First-principles data

Formula	Space group	Case	Theory	Result	observed
PtPdV₆	P4̄m2, #115	2/2 superlattice	hybrid DFT (HSE06)	calculated VBM–CBM gap 0.00 eV	-
TiZrSe₂H₂Br₂	R3m, #160	1/1 superlattice	r2SCAN+rVV10	m_h* (harmonic average over directions) 0.910 m₀	-
Ni₃CoGe₂	P4mm, #99	-	DFT (r2SCAN)	a 3.451 Å; unit-cell edge length c 6.014 Å; theoretical density 8.818 g/cc; mean nearest-neighbour (NN) spacing 2.311 Å; average distance from Co to its 9 nearest neighbors 2.577 Å	-
Pt₃Ni₃Ti₄	Amm2, #38	1/1 superlattice	DFT (r2SCAN)	electronic DOS in a window of about ±0.4 eV centered on the Fermi energy 0.653 states/eV per atom	-
Zr₂Hf₂C₃S	Cmmm, #65	1/1 superlattice	DFT-PBEsol	electronic DOS in a window of about ±0.4 eV centered on the Fermi energy 0.267 states/eV per atom	-
Nb3TaTiMo2	R-3m	2 + 2 superlattice	HISS	calculated VBM–CBM gap 0.00 eV	-
AuIn	P63/mmc	-	PET-OMAD-S (machine-learned potential)	single-crystal elastic constant C44 30.69 GPa; ν (Hill average) 0.408	-
Zr2CoNiGe2	P21/c	2 + 2 superlattice	DFT (r2SCAN)	average distance from Co to its 4 nearest neighbors 2.427 Å; average distance from Ni to its 4 nearest neighbors 2.443 Å	-
Co₃Pt	Pm3̄m, #221	-	MACE-MPA-0 (machine-learned potential)	formation energy per atom -0.06 eV/atom	-
Co₂NbMg	Fm3̄m, #225	-	mBEEF	magnetic moment 0.27 μB per atom	-
CoFeBaP₂	I4̄m2, #119	-	DFT-PBEsol	single-crystal elastic constant C33 137.8 GPa; single-crystal elastic constant C44 60.24 GPa; ν (Hill average) 0.228; polycrystalline longitudinal elastic wave velocity v_l 5.620 km s⁻¹; transverse elastic wave velocity in the polycrystal 3.337 km s⁻¹; Debye temperature (elastic) 427.3 K	-
AlNiRu₂	Fm3̄m, #225	-	DFT-PBEsol	formation energy per atom -0.15 eV/atom	-
Ga₂Sc	P6/mmm, #191	-	DFT (r2SCAN)	volume per atom 17.6 Å^3/atom	Ga2Sc (Imma): volume 18.06 Å³/atom (diffraction)
Pt₃Zn₃Ta₂	Pmc2₁, #26	2/2 superlattice	DFT-PBEsol	formation energy per atom -0.31 eV/atom	-
MnWTi	I4mm, #107	-	hybrid DFT (HSE06)	volume per atom 14.0 Å^3/atom	-
NbZrC	P3m1, #156	3/3 superlattice	DFT-PBEsol	volume per atom 15.1 Å^3/atom	-
GeSe2	P21/c	-	HSE12s	calculated VBM–CBM gap 2.49 eV	GeSe2 (amorphous): optical gap 2.1 eV (298 K)
SmLiTeSe	R3̄m, #166	2/2 superlattice	DFT-PBEsol	volume per atom 25.7 Å^3/atom	-
Sn2Bi2Te3Se3	Pm	1 + 1 superlattice	rSCAN	electronic DOS in a window of about ±0.4 eV centered on the Fermi energy 0.375 states/eV per atom	-
SnPbO2	Pm	3 + 3 superlattice	r2SCAN+rVV10	average distance from Sn to its 3 nearest neighbors 2.150 Å; average distance from Pb to its 3 nearest neighbors 2.297 Å	-
CaNaCl₃	R3c, #161	-	hybrid DFT (HSE06)	volume per atom 26.8 Å^3/atom	-
tungstia	P6₃, #173	-	r2SCAN-L	calculated VBM–CBM gap 2.24 eV	WO3 (P21/c): band gap 2.7 eV
RhSr₂	Fm3̄m, #225	-	DFT (r2SCAN)	volume per atom 32.4 Å^3/atom	-
GaNbZr	P4/nmm, #129	-	DFT-PBEsol	volume per atom 18.4 Å^3/atom	-
BiCs₂SbTe₄	Pm, #6	1/1 superlattice	DFT (r2SCAN)	formation energy per atom -0.67 eV/atom	-
Mg₂SrBaP₂H₂	P3m1, #156	2/2 superlattice	DFT (r2SCAN)	m_h* (harmonic average over directions) 0.716 m₀	-
Mn₂PdCo	R3̄m, #166	-	hybrid DFT (HSE06)	calculated VBM–CBM gap 0.00 eV	-
ZnMgSrBaN	Pmm2, #25	2/2 superlattice	PET-MAD-S 1.6 (machine-learned potential)	B_0 40 GPa	-
PtRuMo₂Si₂	P2₁/c, #14	2/2 superlattice	PET-MAD-S 1.6 (machine-learned potential)	Voigt–Reuss–Hill shear modulus 73.99 GPa; Hill Young's modulus E_H 200.2 GPa; ν (Hill average) 0.353; polycrystalline longitudinal elastic wave velocity v_l 5.526 km s⁻¹; transverse elastic wave velocity in the polycrystal 2.633 km s⁻¹; Debye temperature (elastic) 364.9 K	-
Co₆Nb₄SiGe	P3̄m1, #164	1/1 superlattice	MACE-MPA-0 (machine-learned potential)	volume per atom 13.0 Å^3/atom	-
SnMgPbTe₃	P3m1, #156	-	PET-OMat-S (machine-learned potential)	volume per atom 31.7 Å^3/atom	-
HfPtNi4	F-43m	-	SevenNet-0 (machine-learned potential)	volume per atom 12.8 Å^3/atom	-